DFT results

* ordered SnS1.25Se0.75 (P3m1, no. 156), (0001)-plane biaxial strain: +0.8%: HSE06@PBE calculated bandgap energy 1.26 eV [measured: unstrained SnS1.25Se0.75 (alloy, P-3m1): optical gap = 1.71 eV (300 K, piezoreflectance)]
* WPtTe4 (P2/m, no. 10): rev-vdW-DF2 ρ 9.406 g/cm³, ⟨d_NN⟩ 2.718 angstrom, a-axis length 5.857 angstrom, b-axis length 3.771 angstrom, c 7.113 angstrom, ∠(a, c) of the conventional cell 92.45 degrees
* ordered Ge0.25Si0.75 (P3m1, no. 156), (0001)-plane biaxial strain: -2.4%: PBEsol lowest optical phonon frequency at Γ (imaginary shown as negative) 79.14 cm⁻¹
* rock-salt ZrN (Fm-3m): BLYP elastic constant C44 112.1 GPa, ν_VRH 0.254, longitudinal wave speed c_L in a polycrystal 7.688 km s⁻¹, polycrystalline transverse sound velocity 4.412 km s⁻¹, Debye temperature from elastic wave velocities 627.3 K [measured: C44 = 138 GPa (295 K, neutron scattering), Poisson's ratio = 0.25, Debye temperature = 515 K (calorimetric, heat capacity)]
* NiCo3Si8 (R-3m, no. 166): LDA volume per atom 12.3 Å³/atom
* SbGaN2 (P-4m2, no. 115): LDA DOS within ~0.2 eV of E_F 0.390 states/eV per atom, average electron speed at the Fermi level 4.185 10⁵ m/s
* ordered Y3Sc0.5Ga0.5N4 (P2/m, no. 10): PBEsol a-axis length 5.866 angstrom, b-axis length 3.347 angstrom, c 11.02 angstrom, ρ 5.913 g/cm³, ⟨d_NN⟩ 2.336 angstrom, ∠(a, c) of the conventional cell 99.39 degrees
* Sn3In (Fm-3m, no. 225): LDA (remark: doubtful) average electron speed at the Fermi level 10.88 10⁵ m/s
* ordered PbHf0.5Ti0.5O3 (P4/mmm, no. 123), at p = 6 GPa: HSE06 calculated E_g^dir 2.810 eV
* beta1-ZnNi, ε_[110] = +1%, uniaxial: PBE (remark: without LO-TO splitting) highest optical phonon frequency at Γ 247 cm⁻¹
* AlIn2N3 (Cmc21, no. 36), (001)-plane biaxial strain: +2%: SevenNet-0 (machine-learned potential) volume per atom 14.4 Å³/atom
* TaYO4 (P-4m2, no. 115): HSE06 calculated E_g^dir 4.194 eV [measured: TaYO4 (C2/c): optical gap = 5.0 eV (single crystal, absorption edge from Tauc plots of polarized transmittance)]